Calculated properties

[PBE+D3(BJ)] Mo2SSe3 in P-6m2, -0.75% biaxial strain in the (0001) plane: cell length a = 3.220 Å, c-axis lattice parameter = 25.20 Å, density = 6.761 g/cm3, mean nearest-neighbour (NN) spacing = 2.482 Å, shortest Se–X distance (X in the first shell) = 2.517 Å, maximum first-shell Se–neighbour separation r_max = 2.525 Å
[TPSS] PtRb2C2 in P-3m1 (remark: doubtful): hole conductivity effective mass (directional harmonic mean) = 0.476 m_e
[MACE-MPA-0 (machine-learned potential)] PtRuCo6C2 in P4/mmm: heat of formation = 0.2 eV atom⁻¹
[PBEsol] CoRuMoTi in Pmmm: density of states within about 0.2 eV of the Fermi energy = 1.234 states/eV per atom, Fermi velocity averaged over the Fermi surface = 3.702 10⁵ m/s
[PET-OMat-S (machine-learned potential)] Sn2InAg in P-6m2, -2% uniaxial strain along [11-20]: strain energy per atom = -0.334 meV atom⁻¹, longitudinal stress in uniaxial tension (+) or compression (−) = 0.241 GPa
[r²SCAN] FeMn in P4/nmm: density of states within about 0.2 eV of the Fermi energy = 0.873 states/eV per atom, Fermi velocity averaged over the Fermi surface = 2.495 10⁵ m/s, spin polarization around the Fermi energy = 46.37 %, max. atomic spin moment ms = 2.485 Bohr magnetons
[PBE+D3(BJ)] ZrGeTe4 in Cmc21, +0.75% shear strain between [100] and [001] (remark: doubtful: the gap is so narrow that the bands may be crossed or inverted): calculated Eg (direct) = 0.184 eV
[PBE] Cd2SnGeS4, sheet (remark: doubtful: it includes the strain energy of another functional's geometry): heat of formation = -0.3 eV atom⁻¹
[LDA] HgBi3 in Pm-3m: cell volume per atom = 28 Å3/atom
[CHGNet 0.3.0 (machine-learned potential)] hexagonal delafossite copper scandium oxide: cell volume per atom = 13 Å3/atom [measured: volume 12.79 Å³/atom (250 K, diffraction)]
[PBEsol] In2Co3O2 in R-3m: heat of formation = -0.5 eV atom⁻¹
[BLYP] SnSi2O6 in C222: calculated electronic band gap = 2.8 eV
[LAK] Co6NbW in P-6m2, at 20 GPa: density of states within about 0.2 eV of the Fermi energy = 0.822 states/eV per atom
[Stillinger-Weber (force field)] CdHgSe2 in R3m: cell volume per atom = 28 Å3/atom
[PET-OMat-S+D3(BJ) (machine-learned potential)] rubidium hydroxide in Cmcm, +1% biaxial strain in the (001) plane: cell volume per atom = 17 Å3/atom
[LDA] CuAu-ordered Ga2AsP in P-4m2, +3% biaxial strain in the (001) plane: calculated electronic band gap = 0.2 eV [measured: unstrained GaP0.5As0.5 (alloy, F-43m): band gap 2.05 eV]
[r2SCAN+rVV10] PtSn2Se6 in P-3m1, at 6 GPa: calculated electronic band gap = 0.0 eV
[PBEsol] Ge2ZrHfO6 in Pmm2: electron band mass = 0.55 m_e
[PBEsol] GaScLa2O6 in P21/c (remark: doubtful): electron band mass = 1.60 m_e
[HSE06@PBE] YSi2TaO8 in I-4m2, +2% uniaxial strain along [100]: calculated electronic band gap = 5.3 eV
[r2SCAN+rVV10] Sn2SiGeSe8, 2D sheet, +1.2% biaxial strain in its plane: valence band maximum below the vacuum level = 6.2 eV
[PET-OMat-S (machine-learned potential)] A15 trivanadium silicide, +2% biaxial strain in the (001) plane: strain energy per atom = 6.940 meV atom⁻¹, mean in-plane stress (negative in compression) = 4.314 GPa
[PBEsol] Cu2La2BaO6 in I4/mmm: density of states within about 0.4 eV of the Fermi energy = 0.180 states/eV per atom
[PBEsol] β-quartz silica, +1.2% biaxial strain in the (0001) plane: electron band mass = 0.52 m_e [measured: SiO2 (amorphous): electron mass 0.5 m_e (film, tunnelling effective mass, thermally grown thin oxide, Fowler-Nordheim tunnelling)]